DFT results

Crystal; Symmetry; Case; experiment; Method; Remark; Result
monoclinic InGa5Se5S; Cm; two-dimensional (2D) nanosheet, 1 ML; -; HISS; doubtful; electron affinity 3.40 eV
hexagonal Mg3Y3RhPd2 (10-10); P-62m; t_film = 12.6 Å; -; DFT (r2SCAN); -; "average nearest-neighbour interatomic distance 2.793 Å; film thickness (nucleus to nucleus) 11.22 Å; minimum atomic pair distance r_min 2.688 Å"
In6AsSb5; Amm2; (110) surface, 8.4 Å film; -; DFT (r2SCAN); doubtful: it includes the strain energy of another functional's geometry; surface energy 0.33 J m-2
Cs2CaMgBi2; P-4m2; -; -; DFT (PBEsol); -; reciprocal of the direction-averaged inverse hole effective mass 0.664 mₑ
trigonal Pt2AuAg3 (0001); P-3m1; t_film = 7.1 Å; -; DFT (r2SCAN); -; "average nearest-neighbour interatomic distance 2.821 Å; film thickness (nucleus to nucleus) 4.765 Å; minimum atomic pair distance r_min 2.821 Å"
orthorhombic In2Al; Fddd; -; -; r2SCAN+rVV10; doubtful; DOS near EF (about ±0.4 eV) 0.381 states/eV per atom
monoclinic CaP4 (0 1 0); P21/c; t_film = 5.2 Å; -; vdW-DF3-opt2; -; electron affinity 4.67 eV
trigonal VNbCSn; P-3m1; -; -; DFT (PBEsol); -; DOS near EF (about ±0.4 eV) 0.629 states/eV per atom
3R-InSe; -; substitutional Sn on the Se site (site 2 of 2), substitution level 1/14; undoped InSe (R3m): band gap 1.26 eV (300 K, Photoluminescence); r2SCAN+D3(BJ); -; "calculated widest gap in the density of states around EF 0.234 eV; calculated HOMO-LUMO energy gap ΔEHL 0.234 eV"
Heusler FeCo2Ga; -; -; -; DFT (LDA); -; "DOS near EF (about ±0.4 eV) 0.713 states/eV per atom; spin polarisation of the electronic states near the Fermi level -34.66 %; highest spin magnetic moment among all atomic sites 2.664 μ_B"
tetragonal Mg2TiAu3 (1 0 1); P4/mmm; t_film = 12.1 Å; -; DFT (r2SCAN); -; surface energy 1.29 J m-2
tetragonal LaNiSb2; P4/nmm; neutral interstitial Sb, periodic cell with 32 atoms; -; DFT (PBEsol); -; DOS near EF (about ±0.4 eV) 0.538 states/eV per atom
orthorhombic Cd2ZnSSe2 (1 1 0); Cmc21; t_film = 12.4 Å; -; DFT (PBEsol); -; electron affinity 4.58 eV
orthorhombic TaMoSi (1 0 0); Pnma; t_film = 13.6 Å; -; BEEF-vdW; -; DOS near EF (about ±0.2 eV) 0.736 states/eV per atom
monoclinic SnSSe; C2/m; two-dimensional (2D) nanosheet, 1 ML; -; HSE06+D3; -; "average nearest-neighbour interatomic distance 2.609 Å; geometric thickness (center to center of the outermost atoms) 3.197 Å; lattice parameter a 3.732 Å; b lattice parameter 6.448 Å"
tetragonal SrIrBN (1 0 0); P4/nmm; t_film = 16.9 Å; -; r2SCAN+SOC; -; work function 3.57 eV
monoclinic Ga3P2As (1 0 0); C2/m; t_film = 11.8 Å; -; HISS+SOC; -; E_vac − E_VBM 5.22 eV
tetragonal SrAl6; P4/mmm; -; -; MACE-MPA-0 (machine-learned potential); -; volume 21.9 A^3/atom
monoclinic Ta2Co3Cu3 (0 1 0); Cm; t_film = 3.6 Å; -; hybrid DFT (HSE06); -; total magnetic moment per atom 0.30 Bohr magnetons per atom
α-Ti; P63/mmc; Cd at a substitutional site, substitution level 1/36; -; DFT (PBEsol); -; DOS near EF (about ±0.4 eV) 1.270 states/eV per atom
rhombohedral Sr4IrO6; R-3c; substitutional vanadium on the Ir site, substitution level 1/4; -; DFT (PBEsol); -; "M_tot per cell 2 μ_B; highest spin magnetic moment among all atomic sites 0.396 μ_B"
orthorhombic K3AuBr2; Immm; -; -; DFT (r2SCAN); -; volume 36.5 A^3/atom
orthorhombic TiMo3S6Se2; Pmm2; neutral vacancy on the Se sublattice, periodic cell with 48 atoms; -; DFT (LDA); -; DOS near EF (about ±0.4 eV) 0.390 states/eV per atom
Zr4O; R-3; neutral Zr vacancy (14-fold site), 30-atom cell; -; DFT (r2SCAN); -; "average outward displacement of the defect's nearest neighbors 0.141 Å; maximum host-atom displacement 0.161 Å"